{"compound": "AlN", "space_group": "Fm-3m", "system": "(001) surface, 10.1 Å film", "observed": "AlN (P63mc): ionisation energy 9.5 eV (air-exposed epitaxial film, unchanged after sputter and anneal, synchrotron ARUPS)", "method": "r2SCAN+rVV10", "ionization energy [eV]": 5.0}
{"compound": "Ca4SnPbO8", "space_group": "P2/m, no. 10", "method": "MACE-MPA-0 (machine-learned potential)", "bulk modulus [GPa]": 112}
{"compound": "3R-CuScO2", "observed": "volume 12.75 Å³/atom (diffraction)", "method": "MACE-MPA-0 (machine-learned potential)", "volume [Å³ per atom]": 13}
{"compound": "BaCa2F6", "space_group": "P-3m1, no. 164", "system": "(10-10)-oriented surface, film thickness 14.0 Å", "method": "PBEsol", "surface energy [J/m²]": 0.5}
{"compound": "PAsO4", "space_group": "Pnma, no. 62", "system": "2D form, 1-layer slab", "method": "rev-vdW-DF2", "electron affinity [eV]": 4.6}
{"compound": "CuNi3", "space_group": "Pm-3m, no. 221", "system": "(111)-oriented surface, film thickness 6.0 Å", "method": "PBE", "spin polarisation near the Fermi level [%]": -62.87, "largest spin moment on one atom [μB]": 0.661}
{"compound": "PdNiGaAs", "space_group": "Pmn21, no. 31", "method": "r2SCAN", "lattice constant a [Å]": 3.479, "lattice constant b [Å]": 5.654, "lattice constant c [Å]": 6.062}
{"compound": "fcc Ni", "observed": "saturation moment per atom 0.61 μB (fcc)", "method": "rSCAN", "magnetic moment [μB per atom]": 0.7}